First-principles data

* Ta₇Ru₃O₂₀ in Cmmm, orthorhombic: r2SCAN meta-GGA calculated band gap 0.00 eV
* Zn₂Cd₂PSe₂Br in P3̄m1, trigonal: HSE06 hybrid DFT calculated band gap 1.34 eV
* GaInTe₃ in Cc, monoclinic: r2SCAN+rVV10 density 5.59 g/cm³, energy above competing phases 8 meV/atom, cohesive energy 3.01 eV/atom
* (1 0 0) Ta₂Mn₂Cu₃O₁₂ surface in Pn3̄, cubic: r2SCAN+U ionization energy 6.42 eV
* orthorhombic cesium tin tribromide in Pnma, orthorhombic: HSE06 with spin-orbit coupling excess of the least direct gap over the band gap by HSE06 with spin-orbit coupling 0.00 eV, narrowing of HSE06's band gap by spin-orbit coupling 0.32 eV
* lanthanum indium oxide in R3c, rhombohedral: r2SCAN meta-GGA energy of formation -2.77 eV/atom
* Pt₇Sc in Cmmm, orthorhombic: r2SCAN meta-GGA bulk modulus 242 GPa
* Cs2AgSbBr6 double perovskite in Fm-3m: r2SCAN+rVV10 net moment 0.00 μB/atom
* lanthanum yttriate in R3̄, rhombohedral: r2SCAN meta-GGA density 5.71 g/cm³, energy above competing phases 58 meV/atom, cohesive energy 7.03 eV/atom
* GdCsO₂ in P6₃/mmc, hexagonal: HSE06 hybrid DFT volume 19.1 Å³/atom
* rock-salt strontium monotelluride in Fm3̄m, cubic: HSE06 hybrid DFT calculated band gap 2.49 eV; vs measured: smallest direct gap = 3.6 eV (optical spectroscopy)
* W₂Hf₃ScC₆ in P3m1, trigonal: r2SCAN meta-GGA volume 11.6 Å³/atom
* RuMoV₂ in Fm3̄m, cubic: r2SCAN+rVV10 density 9.09 g/cm³, energy above competing phases -26 meV/atom, cohesive energy 5.95 eV/atom, states at Fermi level 0.35 per eV per atom
* NiB4 in R-3m, (10-17) surface, no spin: r2SCAN meta-GGA surface energy 2.25 J/m2
* NiAcC₂ in P4₁, tetragonal: r2SCAN meta-GGA bulk modulus 125 GPa
* PtMg₃ in Pm3̄m, cubic: r2SCAN meta-GGA volume 17.6 Å³/atom; vs measured: PtMg3 (P63/mmc): volume = 18.87 Å³/atom (diffraction)
* Fe8GaGe2 in Immm: r2SCAN meta-GGA bulk modulus 130 GPa
* Ru₆Nb₇B₈ in Immm, orthorhombic: r2SCAN meta-GGA energy of formation -0.50 eV/atom
* AlBiSe₃ in Ama2, orthorhombic: HSE06 hybrid DFT calculated band gap 2.22 eV
* BiLi₇S₂ in Pnma, orthorhombic: HSE06 with spin-orbit coupling excess of the least direct gap over the band gap by HSE06 with spin-orbit coupling 0.18 eV, narrowing of HSE06's band gap by spin-orbit coupling 0.42 eV
* PtZn2 in Cmmm: r2SCAN+rVV10 volume 13.9 Å³/atom
* Cr₄Sb₂O₉ in C2/c, monoclinic: r2SCAN+U energy of formation -2.06 eV/atom
* SrLaSiO3N in Pnma: r2SCAN meta-GGA density 5.52 g/cm³, cohesive energy 6.27 eV/atom
* MgCu₂Te₂ in P3̄m1, trigonal: HSE06 with spin-orbit coupling calculated band gap 0.75 eV
* Nb₃Ge₂ in P4/mbm, tetragonal, elements: metals: r2SCAN meta-GGA energy of the cheapest swap of two unlike atoms 3.36 eV
* W₃Ru₂O₁₂ in Cmm2, orthorhombic: r2SCAN meta-GGA largest atomic moment 0.90 μB, magnetisation 0.00 T, size of the spin polarisation at Fermi level 0.00 %
* La4Be63Si4 in P-6: r2SCAN meta-GGA energy of formation -0.05 eV/atom
* Gd₃SiON₃H₂ in Cmc2₁, orthorhombic: r2SCAN meta-GGA density 6.85 g/cm³, energy above competing phases 166 meV/atom, cohesive energy 5.43 eV/atom
* (1 0 0) TiGa₅Sc₃ZnO₁₅ surface in C2/m, monoclinic: r2SCAN meta-GGA adsorption energy of H2O -0.70 eV
* Cu2Au2O3 in I41/amd: r2SCAN meta-GGA net moment 0.00 μB/atom
* Ti₂YCeLa₂O₁₀ in Pmn2₁, orthorhombic: HSE06 hybrid DFT calculated band gap 2.46 eV
* Se₄₈S₇ in C2, monoclinic: HSE06 hybrid DFT calculated least direct gap 2.70 eV, calculated band gap with spin-orbit coupling 2.55 eV, density 3.51 g/cm³, energy above competing phases 4 meV/atom